First-principles data

Q: What does r2SCAN+rVV10 give for rhombohedral Ba6Pb7HgSe14 [R-3]?
A: The total magnetic moment per atom is 0.0 μB/atom.

Task: estimate the HSE06 with spin-orbit coupling where it matters, over all directions result for rhombohedral GaAl3O6 [R3].
Answer: average electron effective mass 0.40 m_0

Q: What does r2SCAN+rVV10 give for trigonal CuGeAsTe [P-3m1]?
A: The D_calc is 5.89 g/cm3, the E_hull (compound itself excluded from the hull) is 120 meV per atom, the crystal binding energy relative to isolated atoms is 3.41 eV/atom and the N(EF) is 0.38 per eV per atom.

Q: What does r2SCAN, without spin-orbit coupling, over all directions give for tetragonal LiZnBeAlS4 [I-4]?
A: The average electron effective mass is 0.42 m_0.

Q: What does HSE06 with spin-orbit coupling give for orthorhombic Ga2O3 [Pnma]?
A: The ΔEg (smallest vertical gap minus band gap, HSE06 with SOC) is 0.00 eV and the HSE06 energy gap without minus with spin-orbit interaction is 0.00 eV.

Task: estimate the r²SCAN result for tetragonal AlAs [P4_2/mnm].
Answer: D_calc 3.53 g/cm3, E_hull (compound itself excluded from the hull) 73 meV per atom and crystal binding energy relative to isolated atoms 3.78 eV/atom
In experiments on AlAs (F-43m), the cohesive energy is 3.78 eV per atom (bulk 3D crystal). In experiments on AlAs (zincblende, F-43m), the density is 3.76 g/cm³ (calculated from lattice parameter).

Task: estimate the r²SCAN result for triclinic Hg4Ti6Ta4O25(100) surface [P-1].
Answer: ionization potential (IP) 6.4 eV

Task: estimate the RPBE result for hexagonal Mo5N3(10-10) surface [P6_3/mmc] (slab: large).
Answer: DFT-RPBE adsorption energy E_ads of H -0.88 eV, DFT-RPBE adsorption energy E_ads of N -1.86 eV and hydrogen adsorption energy minus nitrogen adsorption energy calculated with the RPBE functional 0.97 eV

Task: estimate the r2SCAN+rVV10 result for orthorhombic KYZnTe3(011) surface [Cmcm].
Answer: specific surface energy 0.4 J m⁻²

Q: What does r²SCAN give for tetragonal RhIr4Cd2SiB2 [P4/mbm]?
A: The total magnetic moment per atom is 0.0 μB/atom.

Q: What does HSE06+D3 give for Pb3CdBr8 [P63mc]?
A: The cell volume per atom is 34 Å³ per atom.

Q: What does r2SCAN+rVV10 give for monoclinic Ti2SnSeS4 [P2_1/c]?
A: The cell volume per atom is 22 Å³ per atom.

Q: What does r²SCAN give for orthorhombic LiBe2BO4(010) surface [Pnma]?
A: The ionization potential (IP) is 6.2 eV.

Task: estimate the DD-RSH-CAM with spin-orbit coupling result for monoclinic BiSnI5 [C2/m].
Answer: computed difference between the lowest direct and fundamental band gaps (E_dir − Eg) in DD-RSH-CAM 0.02 eV

Q: What does r²SCAN give for monoclinic GdSc3S6 [P2_1/m] (remark: the magnetic order is undecided)?
A: The total magnetic moment per atom is 0.7 μB/atom.

Q: What does r2SCAN+rVV10 give for B1 YS?
A: The D_calc is 4.81 g/cm3, the crystal binding energy relative to isolated atoms is 6.02 eV/atom and the N(EF) is 0.442 per eV per atom.
Experiment gives it a density of 4.95 g/cm³.

Q: What does r²SCAN give for Pd11AgSn2Te4 [P4mm]?
A: The D_calc is 9.67 g/cm3, the E_hull (compound itself excluded from the hull) is 125 meV per atom, the crystal binding energy relative to isolated atoms is 3.83 eV/atom and the N(EF) is 0.52 per eV per atom.

Q: What does r²SCAN give for triclinic WMoO6 [P-1]?
A: The weighted surface energy γ̄ (Wulff shape) is 0.44 J m⁻², the surface area fraction of the dominant form on the equilibrium crystal shape is 41 %, the degree of flatness of the equilibrium particle shape is 1.13, the particle elongation (Gibbs–Wulff construction) is 1.72, the ECS sphericity is 0.80 and the 5 nm particle formation energy is -2.128 eV/atom.

Q: What does r²SCAN give for monoclinic Ta4Rh9Pt7(111) surface [Pm]?
A: The specific surface energy is 2.3 J m⁻².

Q: What does r²SCAN give for cubic FeScTe [F-43m]?
A: The cell volume per atom is 19 Å³ per atom.

Q: What does r²SCAN give for rhombohedral Ni5Pt6 [R-3m] (remark: the magnetic order is undecided)?
A: The total magnetic moment per atom is 0.0 μB/atom.

Q: What does r2SCAN+U give for tetragonal LaVO4 [I4_1/amd]?
A: The D_calc is 4.62 g/cm3 and the E_hull (compound itself excluded from the hull) is -170 meV per atom.

Q: What does HSE06 give for orthorhombic ZnGeN2?
A: The computed energy band gap is 3.2 eV.
As measured, ZnGeN2 (Pna21) has a band gap of 3.2 eV (powder, diffuse reflectance at room temperature).

Task: estimate the r²SCAN result for rhombohedral Sr4Al2Sb2Se3 [R-3m].
Answer: formation energy per atom -1.6 eV/atom